crystal, space group, case, theory, computed bandgap [eV], measured
Zn4SeS3, No. 160, -, HSE06, 2.78, -
moganite (SiO2), C2/c, -, HSE06, 7.90, "SiO2 (amorphous, fused silica): band gap = 9.0 eV (298 K)"
Li4MnSn2Se7, No. 9, -, HSE06, 2.47, -
In3AlP4, No. 215, -, HSEsol, 2.08, "In3AlP4 (alloy, P63mc): band gap = 2.05 eV (nanostructure, 300 K, cathodoluminescence)"
In2CS, No. 122, -, HSE06, 1.45, -
ZnIn2SnP4, No. 82, -, DD-RSH-CAM with spin-orbit coupling, 1.48, -
Ni2V4O9, No. 9, -, HSE06, 1.13, -
orthorhombic YF3, Pnma, -, HSE06, 10.26, -
Ni3RuSi2, No. 11, -, r²SCAN, 0.00, -
HgZnSi2P4, I-4, -, HSE06, 2.22, -
FeOsSi2, No. 4, -, r²SCAN, 0.00, -
thallium(III) oxide, No. 206, no spin, r²SCANh, 0.17, "Tl2O3 (avicennite, Ia-3): band gap = 1.6 eV"